{"compound": "GdPdBi", "space_group": "F-43m", "method": "vdW-DF2", "remark": "in its own antiferromagnetic order", "magnetic moment per atom [μB/atom]": 0.00}
{"compound": "chalcopyrite ZnSnP2", "space_group": "I-42d", "method": "r2SCAN0", "total (electronic + ionic) dielectric constant": 11.1, "experiment": "static permittivity 10 (chalcopyrite, 300 K)"}
{"compound": "magnesite (MgCO₃)", "space_group": "R3̄c, rhombohedral", "method": "DFT (r2SCAN)", "lattice parameter a [angstrom]": 4.641, "c [angstrom]": 14.977, "experiment": "a = 4.633, c = 15.016 Å (magnesite)"}
{"compound": "monoclinic CrS", "method": "revPBE+D3", "remark": "D3 may have made this false", "Cr spin moment [μ_B]": 3.04, "experiment": "ordered moment 3.4 μB (monoclinic, for Cr, neutron diffraction)"}
{"compound": "Fe₂B₂O₅", "space_group": "P1̄, triclinic", "method": "DFT (PBE)", "lattice parameter a [angstrom]": 3.142, "b [angstrom]": 6.536, "c [angstrom]": 8.945, "α [°]": 103.09, "∠(a, c) [°]": 88.60, "lattice angle γ [°]": 94.14, "experiment": "a = 3.239, b = 6.168, c = 9.387 Å (single crystal, single-crystal X-ray diffraction, on the paper's own axes)"}
{"compound": "α-SnO", "space_group": "P4/nmm, tetragonal", "method": "revPBE+D3", "formation energy per atom [eV/atom]": -1.25, "experiment": "formation enthalpy -280.7 kJ/mol, or -1.455 eV/atom (298 K)"}
{"compound": "V₄O₇", "space_group": "P1̄, triclinic", "method": "optB86b-vdW", "formation energy per atom [eV/atom]": -2.53, "experiment": "formation enthalpy -631 kcal/mol (298 K)"}
{"compound": "LiBaB₉O₁₅", "space_group": "R3̄c, rhombohedral", "method": "hybrid DFT (HSE06)", "formation energy per atom [eV/atom]": -2.64}
{"compound": "monoclinic LaPO₄", "system": "on the r2SCAN structure", "method": "B3LYP", "computed E_g^dir [eV]": 7.77, "experiment": "band gap 8.7 eV"}
{"compound": "CsCl-type YMg", "method": "HSE06+D3", "lattice parameter a [angstrom]": 3.738, "experiment": "a = 3.789 Å (diffraction)"}
{"compound": "monoclinic Cu₂GeS₃", "method": "r2SCAN-L", "formation energy per atom [eV/atom]": -0.38, "experiment": "formation enthalpy -213.7 kJ/mol (298 K, EMF with Cu4RbCl3I2 solid electrolyte)"}
{"compound": "Zr5Ge3", "space_group": "P63/mcm", "system": "on the r2SCAN structure", "method": "RPA", "binding energy per atom relative to free atoms [eV/atom]": 6.03}
{"compound": "1:2 ordered perovskite Ba₃MgTa₂O₉", "method": "vdW-DF3-opt2", "mean atomic volume [Å3/atom]": 13.7, "experiment": "volume 13.65 Å³/atom (diffraction)"}
{"compound": "C14 HfAl₂", "space_group": "P6₃/mmc, hexagonal", "method": "hybrid DFT (HSE06)", "lattice parameter a [angstrom]": 5.243, "c [angstrom]": 8.672, "experiment": "a = 5.244 Å (MgZn2 type (C14))"}
{"compound": "IrSe2", "space_group": "Pnma", "method": "r2SCAN0", "mean atomic volume [Å3/atom]": 19.3, "experiment": "volume 19.35 Å³/atom (diffraction)"}
{"compound": "rock-salt KBr", "space_group": "Fm-3m", "method": "rVV10", "formation energy per atom [eV/atom]": -1.80, "experiment": "formation enthalpy -392.17 kJ/mol (298 K)"}
{"compound": "blue vitriol (CuSO₄·5H₂O)", "method": "LAK", "lattice parameter a [angstrom]": 5.996, "b [angstrom]": 6.069, "c [angstrom]": 10.561, "α [°]": 77.25, "∠(a, c) [°]": 82.44, "lattice angle γ [°]": 72.44, "experiment": "a = 5.968, b = 6.096, c = 10.637 Å (single crystal, 100 K, single-crystal X-ray diffraction, on the paper's own axes)"}
{"compound": "cubic perovskite TlMnCl₃", "space_group": "Pm3̄m, cubic", "method": "revTPSS", "Mn spin moment [μ_B]": 4.28, "experiment": "TlMnCl3 (phase not stated): ordered moment 4.7 μB (for Mn, 4.2 K, neutron diffraction)"}
{"compound": "1T-PtS₂", "method": "HSEsol", "remark": "the highest polar mode's", "ν_TO(Γ) [cm-1]": 351}
{"compound": "benitoite (BaTiSi₃O₉)", "method": "vdW-DF3-opt2", "mean atomic volume [Å3/atom]": 13.5, "experiment": "volume 13.31 Å³/atom (diffraction)"}
{"compound": "BaCuB₂O₅", "space_group": "C2, monoclinic", "method": "hybrid DFT (HSE06)", "computed E_g^dir [eV]": 4.25}
{"compound": "Ba₂Cu₃O₄Cl₂", "space_group": "I4/mmm, tetragonal", "method": "HSE06+D3", "computed E_g^dir [eV]": 3.27}
{"compound": "BaMn2Sb2", "space_group": "I4/mmm", "method": "AM05", "P-wave velocity [km s⁻¹]": 3.34, "transverse sound velocity v_t [km s⁻¹]": 1.85, "Debye temperature θ_D [K]": 208, "experiment": "Debye temperature 207 K (tetragonal ThCr2Si2-type, calorimetric, PPMS calorimetry)"}
{"compound": "HgCl₂", "space_group": "Pnma, orthorhombic", "method": "vdW-DF3-opt2", "mean atomic volume [Å3/atom]": 26.8, "experiment": "volume 27.37 Å³/atom (diffraction)"}